First-principles data

GGA-PBEsol run on ordered Sr0.5Ca0.5ZrN2 (Imma) finished: formation enthalpy = -1.32 eV atom⁻¹
HSE run on TaW2S4Se2, vanadium atom occupying a tantalum lattice site in a sheet, site fraction 1/5 (remark: doubtful: the cells may be in different spin or electronic states, so their differences needn't come from the stated change) finished: average DOS within approximately ±0.4 eV of the Fermi level = 0.120 states/eV per atom
GGA-PBEsol run on TiNb3S6 (P6_322), N_S center, site fraction 1/24 finished: average DOS within approximately ±0.4 eV of the Fermi level = 0.306 states/eV per atom, spin polarization ratio near the Fermi energy = 57.33 %, total spin moment per cell = 3.056 Bohr magnetons, largest atomic spin magnetic moment = 0.719 Bohr magnetons
LAK run on LiCaCoH6(110) (F-43m), 9.4 Å slab finished: EA = 2.52 eV
BLYP run on ScVP2O8 (C2/m), neutral Vac_O center (site 3 of 3), 36-site supercell, all Δμ = 0 relative to the elemental phases (remark: doubtful: it includes the strain energy of another functional's geometry) finished: E_form = 4.61 eV
r²SCAN run on Sc4GeS3, (100) film, ~8 Å thick (remark: doubtful) finished: average DOS within approximately ±0.2 eV of the Fermi level = 0.319 states/eV per atom
r²SCAN run on ScIrSn (P-62m), (10-10) surface, 19.5 Å film finished: surface energy per unit area = 1.59 J/m^2
GGA-PBEsol run on Mg2LaAs2 (P-3m1) finished: average DOS within approximately ±0.2 eV of the Fermi level = 0.382 states/eV per atom, Hill shear modulus = 38.77 GPa, Young's modulus (Voigt–Reuss–Hill average) = 97.22 GPa, elastic constant C11 = 111.5 GPa, elastic constant C12 = 41.77 GPa, elastic constant C13 = 45.02 GPa
r²SCAN run on BaCu2Si(100) (Pmmn), 12.5 Å slab (remark: doubtful) finished: average DOS within approximately ±0.2 eV of the Fermi level = 0.303 states/eV per atom
HSE run on YTaCo4B4 (P4/mmm), neutral V_B center (5-fold site), 40-site supercell, all Δμ = 0 relative to the elemental phases (remark: doubtful: it includes the strain energy of another functional's geometry) finished: E_form = 3.46 eV
HSE run on Pt4PdNi5 (P4/mmm) finished: calculated electronic band gap = 0.00 eV
HSE run on PtNiO2(11-20) (R-3m), 4.3 Å slab (remark: not the ground state) finished: average DOS within approximately ±0.2 eV of the Fermi level = 0.132 states/eV per atom, spin polarization ratio near the Fermi energy = 54.71 %, largest atomic spin magnetic moment = 1.546 Bohr magnetons
r²SCAN run on Sr2Pt3AuAs4 (P-4m2), neutral Sr_Pt center (4-fold site), cell size N_atoms = 40 finished: average outward displacement of the defect's nearest neighbors = 0.270 angstrom, maximum change in position of a host atom = 0.276 angstrom
PBEsol+DMFT run on MnFeS3 (P2_1/m) finished: largest local d moment surviving at long times in the paramagnet = 2.372 Bohr magnetons, maximum instantaneous local moment of a d shell = 2.824 Bohr magnetons
r²SCAN+rVV10 run on Al2Se3 (P3m1) finished: volume = 22.9 Å3/atom [measured: Al2Se3 (Cc): volume = 24.63 Å³/atom (diffraction)]
r²SCAN run on CaNi2Ga2, (100) film, thickness of about 8 Å, with substitution of the outermost Ca by Eu finished: average DOS within approximately ±0.2 eV of the Fermi level = 0.681 states/eV per atom, spin polarization ratio near the Fermi energy = 16.74 %, largest atomic spin magnetic moment = 6.873 Bohr magnetons